[N12-SX] MgPt2In (space group P4/mmm, tetragonal): V/N = 16.4 Å^3/atom
[r²SCAN-L] Ru2IrNi2Al5 (space group P4mm, tetragonal), -1.5% uniaxial strain along [100]: density of states within about 0.2 eV of the Fermi energy = 0.416 states/eV per atom
[vdW-DF-cx] infinite-layer SrCuO2, +4.5% shear strain between [110] and [001] (remark: without LO-TO splitting): top zone-centre optical mode = 515 cm⁻¹; vs experiment: unstrained SrCuO2 (Cmcm): highest zone-centre phonon 580 cm⁻¹ (single crystal, polarized far-infrared reflectivity fit)
[DFT-HSE06] NaSbSe2 (space group R-3m), -0.75% biaxial strain in the (11-20) plane: V/N = 25.5 Å^3/atom